{"compound": "TaNbCo2Si2", "space_group": "P-4m2", "system": "-1.5% biaxial strain in the (001) plane", "method": "r²SCAN+rVV10", "mean atomic volume [A^3/atom]": 14.3}
{"compound": "NbMoSe3Te", "space_group": "P3m1", "method": "rev-vdW-DF2", "remark": "without LO-TO splitting", "ω_max(Γ) [cm-1]": 297}
{"compound": "PbSb2O6-type SrSb2O6", "space_group": "P-31m", "method": "HSE06 hybrid DFT", "computed band gap [eV]": 4.78, "experiment": "band gap = 5.0 eV (powder, optical)"}
{"compound": "Nb₄Ti₃Mo₂", "space_group": "No. 164", "method": "DFT (PBEsol)", "mean density of states in a window of roughly ±0.2 eV centred on E_F [states/eV per atom]": 1.464, "Hill shear modulus [GPa]": 39.06, "Hill-averaged Young's modulus [GPa]": 109.1, "stiffness matrix element C11 [GPa]": 221.1, "stiffness matrix element C12 [GPa]": 137.1, "stiffness matrix element C13 [GPa]": 160.9}
{"compound": "LaIrGa₅", "space_group": "No. 123", "method": "GAM", "mean atomic volume [A^3/atom]": 19.8}
{"compound": "infinite-layer CaCuO₂", "system": "-1.5% uniaxial strain along [110]", "method": "WC", "mean density of states in a window of roughly ±0.2 eV centred on E_F [states/eV per atom]": 0.174, "mean Fermi speed [10⁵ m/s]": 6.744}
{"compound": "D03 Fe₃Ge", "system": "+1% biaxial strain in the (110) plane", "method": "MACE-MPA-0 (machine-learned potential)", "strain energy E_s [meV/atom]": 2.454, "average in-plane normal stress (+ tensile, − compressive) [GPa]": 3.205}
{"compound": "Pd7Ga", "space_group": "Fm-3m", "method": "r2SCAN meta-GGA", "computed band gap [eV]": 0.00}
{"compound": "MgZn4Se5", "space_group": "I-4m2", "method": "r2SCAN meta-GGA", "lowest zone-center optical phonon frequency (negative if imaginary) [cm-1]": 49.14, "average ε_∞": 5.893, "polarization-averaged long-wavelength refractive index": 2.428, "double refraction (n_e − n_o)": -0.027}
{"compound": "Rb₂HgF₅", "space_group": "No. 123", "method": "DFT-LDA", "remark": "without LO-TO splitting", "ω_max(Γ) [cm-1]": 529}
{"compound": "CuAuI₂", "space_group": "No. 115", "method": "r2SCAN meta-GGA", "density [g cm⁻³]": 7.027, "mean NN distance [angstrom]": 2.661, "average distance between Cu and its 4 nearest neighbours [angstrom]": 2.617, "average distance between Au and its 4 nearest neighbours [angstrom]": 2.794}
{"compound": "Sc₂Co₂RuIr", "space_group": "No. 12", "method": "DFT (PBEsol)", "heat of formation [eV atom⁻¹]": -0.49}
{"compound": "SrCa₅O₆", "space_group": "No. 12", "method": "HSE06 hybrid DFT", "cell length a [angstrom]": 5.956, "cell length b [angstrom]": 10.32, "lattice parameter c [angstrom]": 5.951, "density [g cm⁻³]": 3.700, "mean NN distance [angstrom]": 2.380, "conventional unit cell angle β [°]": 109.5}
{"compound": "Lu₂Se₃", "space_group": "No. 12", "method": "HSE06 hybrid DFT", "computed E_g^dir [eV]": 2.617}
{"compound": "Sc₇InN₈", "space_group": "No. 65", "method": "HSE06 hybrid DFT", "computed E_g^dir [eV]": 1.485}
{"compound": "Zn2SiO4", "space_group": "I-42d", "method": "r²SCAN+D3(BJ)-ATM", "lowest zone-center optical phonon frequency (negative if imaginary) [cm-1]": 102.0, "average ε_∞": 3.215, "polarization-averaged long-wavelength refractive index": 1.793, "double refraction (n_e − n_o)": -0.021, "experiment": "Zn2SiO4 (rhombohedral, R-3): size of the birefringence = 0.02; Zn2SiO4 (willemite): refractive index = 1.691 (natural mineral)"}
{"compound": "PdSn", "space_group": "No. 63", "method": "r2SCAN meta-GGA", "mean atomic volume [A^3/atom]": 19.0, "experiment": "PdSn (Pnma): volume = 18.74 Å³/atom (diffraction)"}
{"compound": "Ca2In3Sn", "space_group": "Cm", "method": "DFT (PBEsol)", "heat of formation [eV atom⁻¹]": -0.46}
{"compound": "La₂Se₂Po", "space_group": "No. 12", "method": "DFT (PBEsol)", "computed band gap [eV]": 1.49}
{"compound": "HgZnSSe", "space_group": "No. 25", "method": "PET-OMat-S (machine-learned potential)", "mean κ_lat (T = 300 K) [W/mK]": 2.000, "κ_l,avg (300 K, no isotope scattering) [W/mK]": 2.020}
{"compound": "AlPO4", "space_group": "Cmcm", "method": "HSE06+BSE", "electron–hole binding energy of the lowest direct excitonic state [eV]": 0.660, "optical gap (lowest bright exciton) [eV]": 6.757, "refractive index at 589 nm including excitonic effects": 1.719, "experiment": "AlPO4 (berlinite, hexagonal, P3121): refractive index = 1.529 (at 589 nm)"}
{"compound": "Ca₂AlF₈", "space_group": "No. 12", "method": "r2SCAN meta-GGA", "minimum first-shell distance around F [angstrom]": 1.779, "first-shell F bond distance (max.) [angstrom]": 2.373}
{"compound": "Sn₃S₂Se₄", "space_group": "No. 156", "system": "-0.5% uniaxial strain along [0001]", "method": "rVV10", "strain energy E_s [meV/atom]": 0.056, "σ (uniaxial, tension positive) [GPa]": -0.140}
{"compound": "Nb₂Mo", "space_group": "No. 123", "method": "HSE03", "mean atomic volume [A^3/atom]": 16.9}
{"compound": "c-BP", "system": "-3.6% uniaxial strain along [001]", "method": "BLYP", "computed band gap [eV]": 0.89, "experiment": "unstrained BP (F-43m): band gap = 2.0 eV (300 K)"}
{"compound": "ZrSc₇Bi₄", "space_group": "No. 121", "method": "PET-OMat-S (machine-learned potential)", "heat of formation [eV atom⁻¹]": -0.51}
{"compound": "Ti₂MoAu", "space_group": "No. 225", "method": "r2SCAN meta-GGA", "electron-phonon coupling constant λ": 0.423, "mean free path of electrons at 300 K [nm]": 4.054}
{"compound": "CsGeSbBr6", "space_group": "P312", "method": "r2SCAN meta-GGA", "remark": "doubtful", "hole conductivity effective mass (directional harmonic mean) [mₑ]": 4.614}
{"compound": "Ba₂RuRhSi₂", "space_group": "No. 115", "method": "DFT (PBEsol)", "heat of formation [eV atom⁻¹]": -0.69}
{"compound": "Li₅GaO₄", "space_group": "No. 10", "system": "on the lattice of Li5InO4", "method": "G0W0+BSE", "refractive index at 589 nm including excitonic effects": 1.866}
{"compound": "Cr₃CoSn₂", "space_group": "No. 99", "method": "N12", "net magnetization [Bohr magnetons per atom]": 0.64}
{"compound": "BN", "space_group": "No. 42", "system": "+2% biaxial strain in the (010) plane", "method": "rev-vdW-DF2", "average in-plane normal stress (+ tensile, − compressive) [GPa]": 19.55}